DFT results

Crystal	Space group	Case	experimental value	Theory	Remark	Result
Pt3Te26	C2/m	-	-	r2SCAN+rVV10	-	mean atomic volume 32.2 Å^3/atom
MoO3	P21	temperature: 300	-	Boltzmann equation in r2SCAN+U	-	average lattice thermal conductivity at room temperature (r2SCAN+U) 3.59 W m⁻¹ K⁻¹; smallest principal value of the lattice thermal conductivity tensor at room temperature from the Boltzmann transport equation with r²SCAN+U 3.11 W m⁻¹ K⁻¹; lattice thermal conductivity anisotropy κ_max/κ_min at room temperature (r2SCAN+U, BTE) 1.40; mean phonon Γ/ω at room temperature (r2SCAN+U BTE) 1.92 %; wave-like tunneling fraction of the lattice thermal conductivity at room temperature from the Boltzmann transport equation with r2SCAN+U 13.43 %
vanadium(II) oxide	P63/mmc	-	VO (Fm-3m): formation enthalpy = -2.166 eV/atom (298 K)	HSEsol	-	ΔH_f -2.48 eV/atom
CdGe3Te4	R3m	-	-	r2SCAN meta-GGA	-	bulk modulus 33 GPa
MgMnS2	Pmn21	-	-	r2SCAN+rVV10	without LO-TO splitting	highest phonon wavenumber at q = 0 (without LO–TO splitting) 371 cm^-1
Ni2SiO6	P-31m	-	-	r2SCAN+U+rVV10	-	bulk modulus 288 GPa
InAs2O6	P-31m	-	-	r2SCAN+rVV10	-	bulk modulus 163 GPa
Ni6SbO8	Fm-3m	-	-	r2SCAN meta-GGA	-	bulk modulus 161 GPa
HfZrAl6	P4/mmm	spin-orbit: if heavy	-	Ziman's formula (on r2SCAN's electron-phonon coupling, with PBEsol's spin-orbit correction)	-	phonon-limited TCR at room temperature (r2SCAN, including any SOC correction) 0.395 % per K
pentaniobium trisilicide	I4/mcm	-	density = 7.2 g/cm³ (β, tetragonal, from X-rays)	r2SCAN meta-GGA	-	theoretical density 7.13 g/cm^3; signed distance to the hull of all other phases (positive above) 45 meV per atom; cohesive energy 6.45 eV/atom; Fermi-level density of states 0.47 per eV per atom
Li2CoZnH6	Fm-3m	-	-	DFT (PBEsol)	-	theoretical density 3.24 g/cm^3; signed distance to the hull of all other phases (positive above) 68 meV per atom; Fermi-level density of states 0.15 per eV per atom
vanadyl molybdate	P4/n	-	band gap = 1.6 eV (photoacoustic spectroscopy)	r2SCAN+U	-	calculated VBM–CBM gap 1.86 eV
CaMg4SnBi2 (104)	Amm2	-	-	r2SCAN meta-GGA	-	E_surf 0.44 J/m²
NaLiSn2Te3	P63mc	-	-	r2SCANh	-	mean atomic volume 30.1 Å^3/atom
K2NiP2	Cmcm	-	-	r2SCAN meta-GGA	-	r2SCAN electronic dielectric constant 7.27
Bi2Te3-type diindium tritelluride (0001)	-	-	-	r2SCAN+rVV10	-	E_surf 0.18 J/m²
Al2CS	P-3m1	-	-	HSE06 hybrid DFT	-	mean atomic volume 16.6 Å^3/atom
HfSi2As2S2	P-3m1	temperature: 300	-	Boltzmann equation in PET-MAD, on a structure that the potential relaxed and DFT didn't	-	MLIP-BTE fraction of phonon thermal conductivity arising from intermode tunneling at room temperature 0.32 %; fraction of the scattering of heat-carrying phonons arising from four-phonon (4ph) processes at room temperature in a Boltzmann transport calculation with a machine learning interatomic potential (MLIP) 10.5 %; Λ_50 at room temperature (phonon BTE, MLIP) 104.9 nm; lattice thermal conductivity κ_a at room temperature (Boltzmann transport, ML potential) 37.18 W m⁻¹ K⁻¹; bb component of the lattice thermal conductivity tensor at room temperature (BTE with MLIP force constants) 37.18 W m⁻¹ K⁻¹; κ_L,c(300 K) from MLIP + phonon BTE 0.64 W m⁻¹ K⁻¹
Cs4Mg3Cl2F8	Cmce	-	-	r2SCAN meta-GGA	-	net magnetization 0.00 μB per atom
KGaSnSi4P2	P3m1	-	-	r2SCAN+rVV10	-	shear modulus μ 39 GPa; Young's modulus 96 GPa
YTiRuO6	P21/m	-	-	r2SCAN meta-GGA	without LO-TO splitting	highest phonon wavenumber at q = 0 (without LO–TO splitting) 814 cm^-1
Ag3AuIn2Ga2Te8	P2	-	-	perturbation theory (r2SCAN)	-	ε_inf specified in the AMSET settings 11.1
NaLiB2C2	Pbam	-	-	TASK	-	calculated VBM–CBM gap 0.00 eV
InAl3Sb4	P-43m	-	-	r2SCAN+rVV10	-	ΔH_f -0.22 eV/atom
Na2Pt2Ge	C2/c	-	-	r2SCAN meta-GGA	-	intermediate-to-maximum principal plasma frequency ratio 0.55; flat-surface solar absorptance 51 %; luminous transmittance in daylight (10 nm film) 30 %; localised surface plasmon Q factor (−ε_1/ε_2) for 633 nm light 0.00; R(633 nm) 46 %; polarization-dependent reflectance difference (633 nm) 18 points
Ta2Nb6O	I4/mmm	(101) surface	-	r2SCAN meta-GGA	-	vacuum work function 4.44 eV
TaNbB4	P6/mmm	spin-orbit: if heavy	-	Eliashberg theory (on r2SCAN's linear response, with PBEsol's spin-orbit correction)	-	superconducting transition temperature from isotropic Eliashberg theory 12.3 K; superconducting transition temperature from anisotropic Eliashberg theory in r2SCAN, including any correction for spin-orbit coupling 13.0 K; electron-phonon coupling constant 0.87; logarithmic average phonon frequency ω_log in r2SCAN, including any spin-orbit correction 25.6 meV; Sommerfeld coefficient γ (r2SCAN, SOC-corrected where applicable) 8.26 mJ/(mol K²); clean-limit London penetration depth (r2SCAN, with any spin-orbit correction) 31 nm
Na7BiMg2HgTeO12	C2	-	-	r2SCAN meta-GGA	-	bulk modulus 87 GPa
Ca7Bi3O2	Cmmm	-	-	rev-vdW-DF2	-	theoretical density 5.31 g/cm^3; signed distance to the hull of all other phases (positive above) 92 meV per atom; Fermi-level density of states 0.33 per eV per atom
Mg2GeTa2O9 (11-20)	R3c	-	-	r2SCAN meta-GGA	-	VBM depth below vacuum 7.52 eV
Ta2CN	P-6m2	-	-	r2SCAN, from the Fermi surface	-	⟨ħω_p⟩ 4.74 eV
MoIrGa	F-43m	-	-	r2SCAN+rVV10	-	net magnetization 0.00 μB per atom